Simulation summary

In experiments on LaNiSi (I41md), a = 4.178, c = 14.066 Å (powder XRD). We ran DFT-PBE on LaNiSi (I41md) and found that its a-axis lattice constant is 4.192 Å, its c-axis lattice parameter is 14.01 Å, its D_calc is 6.088 g cm⁻³, its mean NN distance is 2.607 Å and its shortest nearest-neighbor distance is 2.371 Å.
We ran DFT (LDA) on Hf5CN4 (No. 166) and found that its a-axis lattice constant is 3.178 Å and its c-axis lattice parameter is 38.78 Å.
We ran r2SCAN+D3(BJ) on Nb substituting for W in WMoSe3Te (P3m1) (1 in 4) and found that its a-axis lattice constant is 3.382 Å, its c-axis lattice parameter is 13.18 Å, its mean dopant–neighbour distance over the 6 closest atoms is 2.652 Å and its atomic volume change ΔΩ/Ω_0 is 0.621 %.
When Sn2GeSi (R3m) is calculated with DFT (LDA), the a-axis lattice constant is 4.211 Å, the c-axis lattice parameter is 21.09 Å, the D_calc is 5.200 g cm⁻³, the mean NN distance is 2.555 Å and the shortest distance between non-H atoms is 2.522 Å.
We ran DFT-PBEsol on Hf4CN3 (No. 166) and found that its a-axis lattice constant is 3.198 Å and its c-axis lattice parameter is 31.32 Å.
When substitutional Ga on the Zn site (site 4 of 6) in Zn6S2SeTe3 (No. 156) (5.56% Ga) is calculated with DFT (r2SCAN), the a-axis lattice constant is 4.127 Å, the c-axis lattice parameter is 20.16 Å, the mean dopant–neighbour distance over the 4 closest atoms is 2.646 Å and the atomic volume change ΔΩ/Ω_0 is 1.107 %.
We ran DFT-PBE on P substituting for S in Hf2S (P63/mmc) (1 in 8) and found that its a-axis lattice constant is 3.392 Å, its c-axis lattice parameter is 11.78 Å, its mean dopant–neighbour distance over the 6 closest atoms is 2.625 Å and its atomic volume change ΔΩ/Ω_0 is 0.496 %.
We ran DFT-PBE on Ca2WMoO8 (C2) and found that its a-axis lattice constant is 11.43 Å, its b-axis length is 6.547 Å, its c-axis lattice parameter is 4.963 Å and its β (conventional cell) is 113.5 deg.
When CoPtCu intermetallic (No. 156) is calculated with DFT-PBEsol, the a-axis lattice constant is 2.639 Å, the c-axis lattice parameter is 6.266 Å, the D_calc is 13.95 g cm⁻³, the mean NN distance is 2.524 Å and the shortest nearest-neighbor distance is 2.486 Å.
When Hf substituting for Ta in D022 TaAl3 (I4/mmm) (1 in 9) is calculated with DFT-PBEsol, the a-axis lattice constant is 3.839 Å, the c-axis lattice parameter is 8.542 Å, the mean dopant–neighbour distance over the 12 closest atoms is 2.834 Å and the atomic volume change ΔΩ/Ω_0 is 0.876 %.
We ran PBE+D3(BJ) on Si substituting for Ga in In3GaTeSe3 (P3m1) (1 in 4) and found that its a-axis lattice constant is 4.048 Å, its c-axis lattice parameter is 16.45 Å, its mean dopant–neighbour distance over the 4 closest atoms is 2.447 Å and its atomic volume change ΔΩ/Ω_0 is -0.056 %.
When SiGe (No. 164) is calculated with DFT-PBE, the a-axis lattice constant is 3.942 Å and the c-axis lattice parameter is 19.53 Å.
We ran DFT-PBEsol on substitutional Cu on the Pt site in IrPt intermetallic (No. 59) (1 in 16) and found that its a-axis lattice constant is 2.741 Å, its b-axis length is 3.851 Å, its c-axis lattice parameter is 5.475 Å, its mean dopant–neighbour distance over the 12 closest atoms is 2.718 Å and its atomic volume change ΔΩ/Ω_0 is -0.637 %.
Experiment gives HfV2 (Fd-3m) a = 7.382 Å (polycrystal, 295 K, powder X-ray diffraction). When C15 HfV2 (Fd-3m) is calculated with DFT-PBEsol, the a-axis lattice constant is 7.214 Å.
When substitutional Mn on the Hg site (next to 1 Se and 3 Te) in Hg2SeTe (No. 156) (1 in 18) is calculated with DFT-PBE, the a-axis lattice constant is 4.551 Å, the c-axis lattice parameter is 7.468 Å, the mean dopant–neighbour distance over the 4 closest atoms is 2.654 Å and the atomic volume change ΔΩ/Ω_0 is -1.112 %.
When GaAlNP (P3m1) is calculated with DFT-PBEsol, the a-axis lattice constant is 3.498 Å and the c-axis lattice parameter is 5.823 Å.
In experiments on NbC (Fm-3m), a = 4.469 Å (face-centred cubic) and the density is 7.6 g/cm³ (given as specific gravity). We ran DFT-PBEsol on cubic niobium carbide and found that its a-axis lattice constant is 4.448 Å, its D_calc is 7.918 g cm⁻³, its mean NN distance is 2.224 Å and its shortest nearest-neighbor distance is 2.224 Å.
We ran DFT-PBE on substitutional Sn on the Ga site (site 1 of 3) in Ta3Nb3Ga4 intermetallic (No. 38) (25% Sn) and found that its a-axis lattice constant is 3.572 Å, its b-axis length is 9.954 Å, its c-axis lattice parameter is 9.919 Å, its mean dopant–neighbour distance over the 9 closest atoms is 2.815 Å and its atomic volume change ΔΩ/Ω_0 is 4.619 %.
When calcium cadmium bismuth oxide (CaCdBi4O12) (No. 6) is calculated with DFT-PBEsol, the a-axis lattice constant is 5.567 Å, the b-axis length is 8.011 Å and the c-axis lattice parameter is 5.781 Å.
We ran PBE+D3(BJ) on Mo2S3Te (P21/m) and found that its a-axis lattice constant is 5.562 Å, its b-axis length is 3.231 Å, its c-axis lattice parameter is 12.77 Å, its D_calc is 6.022 g cm⁻³, its mean NN distance is 2.448 Å and its β (conventional cell) is 92.15 deg.
We ran PBE+D3(BJ) on TaWS2Se2 (No. 187) and found that its a-axis lattice constant is 3.284 Å and its c-axis lattice parameter is 12.41 Å.
We ran DFT-PBE on S substituting for P (next to 3 Al and 1 In) in InAl3P2As2 (Pm) (under +2.4% of biaxial strain in the (001) plane ({0001} on the underlying hexagonal axes), 1 in 8) and found that its a-axis lattice constant is 6.942 Å, its b-axis length is 4.143 Å, its c-axis lattice parameter is 7.171 Å, its mean dopant–neighbour distance over the 4 closest atoms is 2.559 Å and its atomic volume change ΔΩ/Ω_0 is -0.444 %.
In the lab, AgInTe2 (I-42d) shows a = 6.467, c = 12.633 Å (diffraction) and a density of 6.12 g/cm³ (chalcopyrite, X-ray). We ran DFT-PBE on AgInTe2 (I-42d) and found that its a-axis lattice constant is 6.568 Å, its c-axis lattice parameter is 13.00 Å, its D_calc is 5.662 g cm⁻³, its mean NN distance is 2.823 Å and its shortest nearest-neighbor distance is 2.812 Å.
When substitutional Al on the Ga site in indium gallium nitride (In3GaN4) (No. 6) (1 in 4) is calculated with DFT (LDA), the a-axis lattice constant is 5.535 Å, the b-axis length is 3.403 Å, the c-axis lattice parameter is 5.932 Å, the mean dopant–neighbour distance over the 4 closest atoms is 1.926 Å and the atomic volume change ΔΩ/Ω_0 is -0.416 %.